[PBE] CSi3 (#160): C13 = 96.98 GPa, C33 = 296.2 GPa, C44 = 57.20 GPa
[PET-OMAD-S (machine-learned potential)] Au2O3 (#43): atomic volume = 13.0 Å³ per atom [experimental value: volume = 12.95 Å³/atom (diffraction)]
[PBE] Hf2ZrS6, sheet, -0.75% biaxial strain in its plane: orientationally averaged effective hole mass (harmonic average) = 0.254 m_0
[PBE] TiPbO3 (#140): volumetric mass density = 8.054 g/cm^3, mean nearest-neighbor separation = 2.132 Å, length of lattice vector a = 5.606 Å, c-axis lattice parameter = 7.953 Å, mean distance between the lead site and the 12 closest atoms = 2.807 Å [experimental value: TiPbO3 (P4mm): density = 7.9 g/cm³ (single crystal)]
[PBE0] monoclinic ZrO2 (P21/c): calculated smallest valence-to-conduction band gap at the same k-point = 6.064 eV [experimental value: smallest direct gap = 5.3 eV (monoclinic, electron energy loss spectroscopy)]
[LDA] TaS2, sheet (remark: without LO-TO splitting): maximum zone-center phonon frequency (no LO-TO splitting) = 398 cm^-1
[PBEsol] Cd3Zn3S5Se (Cm): CBM effective mass = 0.13 m_0
[PBE+D3(BJ)] ordered In0.25Ga0.75Se0.75S0.25 (#156): CBM effective mass = 0.12 m_0
[PBE+U] As4MnOs2O14 (#2): atomic volume = 13.3 Å³ per atom
[PBEsol] Zn3SeTe2 (#156): calculated VBM–CBM gap = 0.64 eV
[BLYP] Bi2CaO4 (#160): calculated VBM–CBM gap = 1.68 eV
[LDA] Pb3C2Ge (#156): density of states N(E) averaged over approximately EF ± 0.4 eV = 0.198 states/eV per atom